DFT results

SiO2 [Pna21] | PW91 (remark: doubtful) | hole eff. mass (directional harmonic avg.) 2.232 m_0
fluorite-type SnO2 [Fm-3m] | r2SCAN (remark: doubtful) | energy relative to the P63/mmc phase -276.4 meV/atom
Si3Ge5 [#215] | PET-OMat-S (machine-learned potential) | volume 22.4 Å³ per atom
HfWSi2 [#187] | PBE | D(E) averaged from about 0.2 eV below to about 0.2 eV above EF 0.457 states/eV per atom | ⟨vF⟩ 4.319 10⁵ m/s | modulus of rigidity (Hill average) 75.49 GPa | Hill-averaged Young's modulus 195.2 GPa | C11 209.6 GPa | C12 85.99 GPa
GaInAs2 [#156] | PET-OMat-S (machine-learned potential) | ΔHf -0.25 eV atom⁻¹
Ti3Se5Te [#156], keeping the Hf3Se5Te lattice | LDA (remark: doubtful) | D(E) averaged from about 0.2 eV below to about 0.2 eV above EF 0.271 states/eV per atom
wurtzite BN | GW (G0W0@PBE) | computed Eg 6.69 eV [measured: BN (phase not stated): band gap = 6.4 eV (300 K, indirect)]
KCsHCl [#99], +1.2% axial strain in the [001] direction | PBEsol | E_strained − E_unstrained 0.190 meV/atom | axial stress under uniaxial loading (tensile positive) 0.198 GPa
Ge2SeTe [Cm], +1.2% shear strain between [100] and [010] | r2SCAN | mean nearest-neighbour (NN) spacing 2.662 Å | shortest bond length from Se to its first coordination sphere 2.609 Å | longest center-to-vertex distance in the Se coordination polyhedron 3.253 Å
perovskite MgKF3, uniaxial ε_[110] = +3%, ε⊥ = 0 | PBE+D4 | E_strained − E_unstrained 4.401 meV/atom | axial stress under uniaxial loading (tensile positive) 3.402 GPa
Ni2Co3Si10 [#12], +1% axial strain in the [010] direction | PBE | unit cell dimension a 12.59 Å | cell length b 3.837 Å | c-axis length 9.301 Å | mass per unit volume 4.898 g/cm3 | mean nearest-neighbour (NN) spacing 2.312 Å | shortest bond length from Si to its first coordination sphere 2.294 Å
V2ZnO6 [#5], 10 GPa | HSE06+D3(BJ) | computed smallest direct gap 3.563 eV [measured: V2ZnO6 (C2/m) at ambient pressure: smallest direct gap = 2.6 eV (powder, diffuse reflectance)]